DFT results

r²SCAN+rVV10 predicts that CsAuTe2Se (C2/c) has a modulus of rigidity (G) of 6 GPa and an E of 17 GPa. r²SCAN gives a (111)-oriented surface of Zr6Rh7Al16 (Fm-3m) an Ead of H using r²SCAN of -1.431 eV, an energy of adsorption of CO (r²SCAN meta-GGA) of -3.16 eV and a r²SCAN adsorption energy difference ΔE_H − ΔE_CO of 1.73 eV. HSE gives Cu2ZnGeTe2Se2 (C2) a calculated band gap Eg of 0.71 eV. r²SCAN gives a (001)-oriented surface of Hf4O (Cmce) a surface energy of 2.00 J/m2. r²SCAN gives the neutral Fe vacancy in ScFe6Ge6 (P6/mmm) a vacancy-induced Δμ_tot of 3.08 μ_B. HSE gives LaDyO3 (Pnma) (remark: 4f levels left out) a calculated band gap Eg of 6.30 eV. r²SCAN+rVV10 gives AgIn2PSe2 (I-4m2) an E_f of -0.44 eV atom⁻¹. the study of adsorption in HSE06+D4 (starting from r²SCAN's structures) gives a (110)-oriented surface of Ga8BiAs7 (F-43m) (remark: on one of two sides that nearly tie) an adsorption energy ΔE_O calculated with HSE06+D4 of 1.04 eV, an adsorption energy ΔE_S calculated with HSE06+D4 of -0.22 eV and an E_ads(O) − E_ads(S) (HSE06+D4) of 1.267 eV. r²SCAN predicts that ZrNi4P2 (P42/mnm) has a V/N of 12.0 Å^3/atom. r²SCAN+rVV10 predicts that Cu2HgSnTe3S (Cm) has a crystallographic density Dx of 6.52 g/cm3, an energy relative to competing phases of 36 meV atom⁻¹ and an E_coh per atom of 3.06 eV atom⁻¹. GGA-PBEsol gives a (111)-oriented surface of MgCu4In (F-43m) a surface energy of 1.45 J/m2. r²SCAN predicts that Pt7Sn8MoS8 (P1) has a V/N of 19.7 Å^3/atom. r²SCAN predicts that a (01-12)-oriented surface of YZr2N3 (P-3m1) (remark: on (01−12), O next to Zr, H to N) has a DFT-r2SCAN energy of side-by-side H2O dissociation products of -1.18 eV. r²SCAN gives a (211)-oriented surface of V2FeGe (Ama2) a surface energy of 2.17 J/m2. r²SCAN gives a (21-31)-oriented surface of LaCu3Se3 (P-31m) a surface energy of 0.42 J/m2. r²SCAN gives GdMg2Sn (I4/mmm) a V/N of 25.6 Å^3/atom. r²SCAN+rVV10 gives Ba2MgB6O12 (R-3) a bulk modulus B of 74 GPa. r²SCAN predicts that Bi12NiTa3O28 (P1) has a calculated band gap Eg of 0.35 eV. r²SCAN gives a (101)-oriented surface of V20PtSi4C7 (Cmm2) a surface energy of 2.66 J/m2. HSE predicts that Pb3SnTe4 (Pm-3m) has a calculated minimum direct band gap of 0.36 eV. PBEsol against the same mixture relaxed again gives PrNb2Ir2 (I4/mmm) (compare: mixture) a ΔE vs. competing-phase mixture (PBEsol) of 17 meV atom⁻¹. HSE gives beta-copper(I) thiocyanate (R3m) a V/N of 17.9 Å^3/atom. As measured, CuSCN (Pbca) has a volume of 16.53 Å³/atom (diffraction). HSE predicts that Tb2CuGe4O12 (P-1) (remark: 4f levels left out) has a calculated minimum direct band gap of 4.46 eV and a calculated band gap including spin-orbit coupling of 4.40 eV. PET-MAD, by classical dynamics at 300 K predicts that Zr4CuN2 (Cmcm) (temperature: 1600) has a linear CTE at 300 K (MD, universal potential) of 9.0 10⁻⁶/K.